DFT results

Within PBE, ordered Hf0.5Zr0.5O2 in P-4m2, #115 (+1% uniaxial deformation along [110]) is found to have a cell volume per atom of 11.5 Å³/atom.

hexagonal Mg2Ni (-1% biaxial strain parallel to (11-20)) was studied in EAM (force field) (remark: doubtful: it relaxed to a cell whose proportions differ from the given one's by over 8%), where its cell volume per atom equals 19.0 Å³/atom. In experiments on unstrained Mg2Ni (P6222), the volume is 17.25 Å³/atom (diffraction).

Within revTPSS, gallium(III) nitride in P-6m2, #187 is found to have a cell volume per atom of 10.0 Å³/atom. When GaN (P63mc) is measured, the volume is 11.52 Å³/atom (diffraction).

Within rigid-ion Morse (force field), ordered Mg0.75Zn0.25O in R-3m, #166 is found to have a cell volume per atom of 9.4 Å³/atom.

Ca1 Mo1 O6 Zr1 in P312, #149 was studied in PET-OMat-S (machine-learned potential), where its cell volume per atom equals 13.8 Å³/atom.

Ga2InN3 in P-3m1 (-2% uniaxial strain along [11-20]) was studied in GFN1-xTB (tight binding), where its cell volume per atom equals 11.9 Å³/atom.

Within GFN1-xTB (tight binding), InAl3P2As2 in Pmm2 is found to have a cell volume per atom of 22.7 Å³/atom.

germanium carbide in P3m1, #156 was studied in r2SCAN, where its cell volume per atom equals 11.9 Å³/atom.